DFT results

In experiments on NbTe2 (C2/m), the volume is 26.20 Å³/atom (diffraction). According to rVV10, 1T-niobium ditelluride has an atomic volume of 28.0 A^3/atom.